Simulation summary

ordered GaP0.25As0.25Sb0.5 [Pm] | SevenNet-l3i5 (machine-learned potential) | θD from the mean sound velocity 254.9 K
SnSi7 [I-42m] | DFT-PBEsol | θD from the mean sound velocity 501.1 K
L12 Pd3Fe [Pm-3m] | DFT-PBE | θD from the mean sound velocity 343.1 K
InBN2 [P-4m2] | revPBE | θD from the mean sound velocity 625.9 K
In3GaSb4 [Cm] | DFT-PBE (remark: doubtful) | θD from the mean sound velocity 195.0 K
NaSr2AsI2 [P-6m2] | DFT-PBEsol | θD from the mean sound velocity 167.1 K
SnSi2 [I-4m2] | DFT-PBE | θD from the mean sound velocity 379.4 K
HfTaO4 [Cmmm] | MACE-MPA-0 (machine-learned potential) | θD from the mean sound velocity 376.7 K
CdBeSSe [P3m1] | DFT-PBEsol | θD from the mean sound velocity 284.7 K
ZnSe (zinc(II) selenide) | rev-vdW-DF2 | θD from the mean sound velocity 261.2 K; vs experimental value: Debye temperature = 271 K (calorimetric, low-temperature heat capacity)
ZrGeO4 [I-4m2] | DFT-r2SCAN | θD from the mean sound velocity 492.1 K
ThVB4 [Cmmm] | DFT-PBEsol | θD from the mean sound velocity 711.4 K
Ni (nickel) [I4/mmm] | DFT-PBE | θD from the mean sound velocity 444.9 K; vs experimental value: Ni (Fm-3m): Debye temperature = 450 K (low-temperature value)
ordered Nb0.5Ta0.5N [P-3m1] | DFT-PBE | θD from the mean sound velocity 611.4 K
In3As2Sb [Pm] | MACE-MPA-0+D3(BJ) (machine-learned potential) | θD from the mean sound velocity 190.4 K
In2GaSbAs2 [Imm2] | DFT-PBEsol (remark: doubtful) | θD from the mean sound velocity 241.1 K
ordered Sn0.25Si0.75C [Cm] | PET-MAD-S 1.6 (machine-learned potential) | θD from the mean sound velocity 841.8 K
TaMoC2 [P4/mmm] | DFT-r2SCAN | θD from the mean sound velocity 633.2 K
rocksalt silver(I) bromide, started as P21/m | PET-OMAD-S (machine-learned potential) | θD from the mean sound velocity 140.1 K; vs experimental value: Debye temperature = 140 K (calorimetric, Debye fit near T = 0.3 theta)
ordered NaTa0.5Nb0.5O3 [P4/mmm] | MACE-MPA-0 (machine-learned potential) | θD from the mean sound velocity 608.2 K
HfTaGe2 [P4/mmm] | DFT-PBEsol | θD from the mean sound velocity 295.3 K
Cd2BeSe3 [P3m1] | DFT (LDA) | θD from the mean sound velocity 212.4 K
RhCuAl2 [P4/mmm] | DFT-PBEsol | θD from the mean sound velocity 455.3 K
WMo3N4 [P2/m] | DFT-PBEsol | θD from the mean sound velocity 731.4 K